First-principles data

rock-salt scandium bismuthide (001) [Fm-3m], 15.0 Å thick
functional: DFT (PBE)
vacuum work function: 4.1 eV

ordered ZrSe0.25S1.75, free-standing 2D crystal
functional: HSE06@PBE
theoretical bandgap: 2.1 eV

ordered In0.6Ga0.4P0.2As0.8 [Cm], neutral V(In) (next to 3 As and 1 P), 30-atom supercell, referenced to the pure elements
functional: DFT-LDA
remark: doubtful: it includes the strain energy of another functional's geometry
E_form: 3.8 eV

monoclinic zirconium oxide [P21/c]
functional: rigid-ion Morse (force field)
atomic volume: 12 Å³ per atom
measured: volume = 11.73 Å³/atom (298 K, diffraction)

V2Nb2CN3 (010) [Cm], 4.6 Å thick
functional: DFT (PBE)
mean nearest-neighbour (NN) spacing: 2.004 Å
extent of the slab's atomic coordinates along the surface normal: 3.104 Å
smallest interatomic separation: 1.923 Å

Zn2CdS3 (100) [I-4m2], 5.9 Å thick
functional: DFT (PBE)
surface energy: 0.4 J m⁻²

titanium monosilicide (TiSi), (100) surface slab, ≈7 Å thick, Ti → V substitution at the outermost Ti sites
functional: r2SCAN+rVV10
DOS near EF (about ±0.2 eV): 0.832 states/eV per atom
spin polarisation near the Fermi level: 0.95 %
largest local magnetic moment (spin contribution): 1.873 Bohr magnetons

Zn4S3O [P-43m]
functional: DFT (PBE)
Debye temperature from elastic constants: 357.5 K

ferroelectric lithium tantalate, Zn(Li), 1 of 14 replaced
functional: r2SCAN meta-GGA
lattice parameter a: 5.149 Å
c: 13.82 Å
average distance from the dopant site to its 6 nearest neighbors: 2.156 Å
ΔV_atom/V_atom: 0.589 %

wurtzite ZnO [P63mc], N substituting for O, 25% N
functional: PBEsol0
theoretical largest Eg near the Fermi energy: 0.847 eV
theoretical energy of the lowest unoccupied state relative to the highest occupied state: 0.000 eV
measured: undoped ZnO (P63mc): band gap = 3.2 eV (bulk)

ordered Ga0.75Al0.25As [Pm]
functional: DFT (PBE)
electron effective mass m*: 0.05 m_e

HfTi4N5 [R-3m]
functional: TPSS
DOS near EF (about ±0.4 eV): 0.404 states/eV per atom